Computed values

AuNa$_5$O$_2$Te in P4/mmm by HSEsol -> calculated minimum vertical band gap 2.414 eV
NiPd in R-3m, on the lattice of NiCu by PET-OMat-S (machine-learned potential) -> softest optical mode frequency at q = 0 (negative if unstable) 91.13 1/cm
Sc$_4$S in R-3m, P = 2 GPa by GGA-PBEsol -> mean atomic volume 21.2 Å³ per atom
Cd4ZnS4Se in R3m, +3.6% biaxial strain in the (0001) plane, other dimensions held by HISS+SOC -> calculated minimum vertical band gap 2.232 eV
tricopper arsenide (Cu$_3$As) in P6$_3$22 by r²SCAN -> mean atomic volume 14.9 Å³ per atom; vs experiment: Cu3As (P-3c1): volume = 13.48 Å³/atom (diffraction)
ZnHgMg$_2$Se$_4$ in P3m1 by PET-OMat-S (machine-learned potential) -> heat of formation -0.83 eV atom⁻¹
La2Fe2Al2C in C2/m by LDA -> heat of formation -0.26 eV atom⁻¹
AlAgAu$_2$ in Immm by r2SCAN+rVV10 -> calculated bandgap 0.00 eV
pyrite-type SnO2 in Pa-3 by r²SCAN -> ρ 7.506 g/cc, average nearest-neighbor distance 2.087 Å, a-axis length 5.109 Å, average nearest-neighbor distance at the 6-coordinate Sn site 2.087 Å; vs experiment: SnO2 (rutile, P42/mnm): density = 6.85 g/cm³
W2CGe in R3m by HSE (remark: doubtful: it includes the strain energy of another functional's geometry) -> heat of formation 0.24 eV atom⁻¹
InScAl6N8 in P3m1 by r2SCAN+SOC -> direction-averaged hole mass m$_h$ (harmonic mean) 0.860 m_e
Cu$_3$AsTe$_2$Se$_2$ in C2 by r²SCAN -> average nearest-neighbor distance at the 4-coordinate Te site 2.579 Å